Compound	Space group	System	experiment	Theory	Remark	Result
ordered ScAs0.5Sb0.5	R-3m, #166	Sn incorporated on the Sb sublattice (Sn_Sb), 1 in 7	-	r²SCAN	-	lattice constant a 3.984 Å; lattice constant c 20.04 Å; mean distance from the doped site to its 6 nearest neighbours 2.931 Å; change in volume per atom -0.020 %
epsilon-Al8Fe5	-	-	-	r²SCAN	-	lattice constant a 8.767 Å
Bi2SeO6	Ccce, #68	-	-	HSE06	-	lattice constant a 5.718 Å; lattice constant b 15.22 Å; lattice constant c 5.737 Å; density 7.885 g/cm³; mean distance to the nearest neighbour 1.941 Å; shortest distance between two atoms 1.645 Å
MoTe2	P-6m2, #187	Ta incorporated on the Mo sublattice (Ta_Mo) (site 2 of 3), 1 in 12	-	r2SCAN+rVV10	-	lattice constant a 3.561 Å; lattice constant c 28.56 Å; mean distance from the doped site to its 6 nearest neighbours 2.765 Å; change in volume per atom 0.237 %
TaTe4	C2/c, #15	Sc incorporated on the Ta sublattice (Sc_Ta), 1 in 6	-	r²SCAN	-	lattice constant a 9.364 Å; lattice constant b 9.378 Å; lattice constant c 7.003 Å; mean distance from the doped site to its 8 nearest neighbours 2.968 Å; change in volume per atom 1.285 %
VMnCuO4	Cmcm, #63	Sn incorporated on the vanadium sublattice (Sn_V), 1 in 4	-	r²SCAN	not the ground state	lattice constant a 5.813 Å; lattice constant b 8.712 Å; lattice constant c 6.443 Å; mean distance from the doped site to its 4 nearest neighbours 1.959 Å; change in volume per atom 1.947 %
Hf3N	P6322	Zr substituting for Hf, 1 in 18	-	r²SCAN	-	lattice constant a 5.567 Å; lattice constant c 5.191 Å; mean distance from the doped site to its 2 nearest neighbours 2.260 Å; change in volume per atom 0.300 %
PtScGe	Pnma, #62	-	a = 6.585, b = 4.215, c = 7.414 Å (X-ray diffraction, on the paper's own axes)	r²SCAN	-	lattice constant a 6.633 Å; lattice constant b 4.220 Å; lattice constant c 7.441 Å
In2Sb4Te9	Cm, #8	-	-	HSE06+D3	-	lattice constant a 7.359 Å; lattice constant b 12.75 Å; lattice constant c 10.51 Å; density 6.456 g/cm³; mean distance to the nearest neighbour 2.964 Å; β of the conventional cell 103.3 °
ordered ZnS0.125Se0.875	P3m1, #156	-	-	r²SCAN	-	lattice constant a 3.976 Å; lattice constant c 26.12 Å
Ga3Nb3Ti7Sb3	P-62m, #189	-	-	r²SCAN	-	lattice constant a 7.843 Å; lattice constant c 5.286 Å
BiNbO4	P-1	Fe substituting for Bi (7-fold site), 1 in 4	-	HSE06	-	lattice constant a 5.427 Å; lattice constant b 7.631 Å; lattice constant c 8.064 Å; mean distance from the doped site to its 7 nearest neighbours 2.334 Å; change in volume per atom -1.820 %
TiZn2O4	P4322, #95	Sn incorporated on the Zn sublattice (Sn_Zn) (6-fold site), 1 in 8	-	r²SCAN	-	lattice constant a 6.058 Å; lattice constant c 8.435 Å; mean distance from the doped site to its 6 nearest neighbours 2.068 Å; change in volume per atom 2.617 %
NiAl2O4	I41/amd	Pt substituting for Al, 1 in 8	-	PBEsol	-	lattice constant a 5.745 Å; lattice constant c 8.159 Å; mean distance from the doped site to its 6 nearest neighbours 2.038 Å; change in volume per atom 2.423 %
GaNi9Sc2	P4/mmm, #123	-	-	r²SCAN	-	lattice constant a 3.647 Å; lattice constant c 10.78 Å
Ta3Mo3C4	P4mm	-	-	r²SCAN	-	lattice constant a 3.117 Å; lattice constant c 12.55 Å
ordered Zn0.5Hg0.5S0.5Se0.5	Cm, #8	Au incorporated on the Zn sublattice (Au_Zn), under -3% of biaxial strain in the (10-10) plane (on the ordered crystal's own axes), 12.5% Au	-	PBEsol	-	lattice constant a 7.318 Å; lattice constant b 3.939 Å; lattice constant c 6.485 Å; mean distance from the doped site to its 4 nearest neighbours 2.513 Å; change in volume per atom 0.667 %
delafossite CuAlO2	R-3m	Ga substituting for Cu, 1 in 7	-	r²SCAN	-	lattice constant a 2.843 Å; lattice constant c 17.23 Å; mean distance from the doped site to its 2 nearest neighbours 2.080 Å; change in volume per atom 1.534 %
Mo6Ta2Ti	P-31m, #162	-	-	r²SCAN	-	lattice constant a 7.735 Å; lattice constant c 2.810 Å; density 11.24 g/cm³; mean distance to the nearest neighbour 2.722 Å; mean distance from Ta to its 8 nearest neighbours 2.774 Å
CuCrO4	C2/c	-	-	PBEsol	-	lattice constant a 7.587 Å; lattice constant b 6.538 Å; lattice constant c 7.728 Å
Al2MnMo3C2	P3m1, #156	-	-	PBEsol	-	lattice constant a 2.966 Å; lattice constant c 13.09 Å; density 7.003 g/cm³; mean distance to the nearest neighbour 2.213 Å; shortest distance between two atoms 1.941 Å
SiSe2	P21/c, #14	-	-	rVV10	-	lattice constant a 6.277 Å; lattice constant b 17.15 Å; lattice constant c 6.232 Å; β of the conventional cell 100.9 °
CsBr3	Pnma	-	-	HSE06	-	lattice constant a 10.35 Å; lattice constant b 6.809 Å; lattice constant c 9.682 Å; density 3.629 g/cm³; mean distance to the nearest neighbour 2.808 Å; shortest distance between two atoms 2.466 Å
NiBiF5	C2/c	Fe substituting for Ni, 1 in 4	-	PBEsol	not the ground state	lattice constant a 9.146 Å; lattice constant b 6.668 Å; lattice constant c 7.729 Å; mean distance from the doped site to its 6 nearest neighbours 2.012 Å; change in volume per atom 1.287 %